ZrNF in F-43m, (110) surface, 5.5 Å film / DFT-PBE / calculated lowest direct band-gap energy E_dir 2.617 eV
MoSSe in P3̄m1, #164, 2D form, number of layers: 3 / PBE0@PBE / calculated lowest direct band-gap energy E_dir 2.208 eV
magnesium cadmium mercury selenide MgCd₂HgSe₄ in Cm, #8, (010) facet, film 6.4 angstroms in thickness / HSE06@PBE / calculated lowest direct band-gap energy E_dir 2.309 eV
gallium nitride GaN / HSE06@PBE / calculated lowest direct band-gap energy E_dir 2.930 eV [expt.: band gap 3.34 eV]
RbKBrI in P4/mmm, #123, (110) facet, film 3.5 angstroms in thickness / HSE03 / calculated lowest direct band-gap energy E_dir 4.664 eV
magnesium zinc mercury oxide Mg₃Zn₂HgO₆ in C2, #5, (100) facet, film 4.9 angstroms in thickness / PBE0+D4 / calculated lowest direct band-gap energy E_dir 3.808 eV
lithium gallium aluminum oxide Li₂GaAlO₄ in C2/m, #12 / HSE06@PBE / calculated lowest direct band-gap energy E_dir 6.814 eV
MoSeTe in P3̄m1, #164 / rev-vdW-DF2 / calculated lowest direct band-gap energy E_dir 1.228 eV
tungsten molybdenum telluride WMoTe₄ in C2/m, #12 / HSE06@PBE / calculated lowest direct band-gap energy E_dir 1.441 eV
MgZnO2 in P3m1, (11-20) surface, 4.9 Å film / HSE06@PBE / calculated lowest direct band-gap energy E_dir 3.867 eV [expt.: MgZnO2 (alloy, P63mc): band gap 4.5 eV (film)]
TiSiC₂ in P6₃mc, #186, (112̄0) facet, film 4.9 angstroms in thickness / DFT-PBE (remark: doubtful: the gap is so narrow that the bands may be crossed or inverted) / calculated lowest direct band-gap energy E_dir 0.108 eV
tetragonal SnF₂, (001) facet, film 8.2 angstroms in thickness / HSE06@PBE / calculated lowest direct band-gap energy E_dir 5.206 eV
zinc-blende AlP in F-43m, (110) surface, 7.8 Å film / r2SCAN+rVV10 / calculated lowest direct band-gap energy E_dir 2.111 eV [expt.: bulk AlP (zincblende, F-43m): smallest direct gap 3.62 eV (298 K)]
rucklidgeite (PbBi₂Te₄), 2D form, number of layers: 2 / DFT (LDA) / calculated lowest direct band-gap energy E_dir 0.491 eV
Sc2O3 in P-3m1 / DFT-HSE06 / calculated lowest direct band-gap energy E_dir 5.707 eV [expt.: Sc2O3 (cubic, Ia-3): band gap 6.0 eV]
Cu2O in Pn-3m / DFT-PBEsol / calculated lowest direct band-gap energy E_dir 0.551 eV [expt.: band gap 2.1 eV (direct)]
bismuth telluride Bi₂Te₃ in R3̄m, #166, 2D form, number of layers: 2 / DFT (LDA) / calculated lowest direct band-gap energy E_dir 0.579 eV [expt.: bulk Bi2Te3 (R-3m): smallest direct gap 0.18 eV]
HfPt₂SSe₅ in Cm, #8 / vdW-DF-C09 / calculated lowest direct band-gap energy E_dir 0.676 eV
4H-SnS₂, 2D form, 1 ML / HSEsol / calculated lowest direct band-gap energy E_dir 2.624 eV [expt.: bulk SnS2 (P-3m1): smallest direct gap 2.88 eV (optical measurement)]
GeSiO₄ in I4₁md, #109, (110) facet, film 6.5 angstroms in thickness / HSE06@PBE / calculated lowest direct band-gap energy E_dir 4.840 eV
zirconium oxide ZrO₂, thin film exposing the (001) face, thickness ~8 Å, Sn replacing the outermost Zr atoms / HSE06@PBE / calculated lowest direct band-gap energy E_dir 3.263 eV
rock salt LiCl, (110) facet, film 10.7 angstroms in thickness / HSE06+D3(BJ) / calculated lowest direct band-gap energy E_dir 6.386 eV [expt.: bulk LiCl (Fm-3m): band gap 9.5 eV (approximate, exciton absorption not clearly separated, optical absorption)]
gallium phosphide GaP, (110) facet, film 9.6 angstroms in thickness / DFT (LDA) / calculated lowest direct band-gap energy E_dir 1.599 eV [expt.: bulk GaP (F-43m): smallest direct gap 2.74 eV (approximate)]
GeSi₃ in P3m1, #156 / DFT-PBEsol / calculated lowest direct band-gap energy E_dir 0.615 eV